Computed values

r2SCAN run on Ca3Ni4Si4 (I-43m) finished: incompressibility = 104 GPa
r2SCAN run on scheelite-type strontium chromate(VI) finished: incompressibility = 77 GPa
r2SCAN run on ScCoGe (P-62m) finished: incompressibility = 117 GPa
r2SCAN run on PtIrZrSc (F-43m) finished: incompressibility = 173 GPa
r2SCAN run on GaCr (R-3m) finished: incompressibility = 89 GPa
r2SCAN run on IrZrP (Pnma) finished: incompressibility = 232 GPa
r2SCAN+U run on fresnoite-type V₃Rb₂O₈ finished: incompressibility = 42 GPa
r2SCAN run on η-MgZn2 (P63/mmc) finished: incompressibility = 76 GPa; vs experiment: bulk modulus 60.2 GPa (single crystal, Hill average of measured single-crystal elastic constants)
r2SCAN run on Cr₂HoSi₂ (I4/mmm) finished: incompressibility = 103 GPa
r2SCAN run on PdY₅S₄ (C2/m) finished: incompressibility = 87 GPa
r2SCAN run on ZnIrCoTa (F-43m) finished: incompressibility = 230 GPa
r2SCAN run on SnGaZr₄C₂ (P-6m2) finished: incompressibility = 138 GPa
r2SCAN run on Ca₅P₈ (C2/m) finished: incompressibility = 56 GPa
r2SCAN+rVV10 run on SnSr₅S₆ (C2/m) finished: incompressibility = 56 GPa
r2SCAN run on CsCl-type GdAg (Pm-3m) finished: incompressibility = 68 GPa
r2SCAN run on RhV₂Ta (Ama2) finished: incompressibility = 232 GPa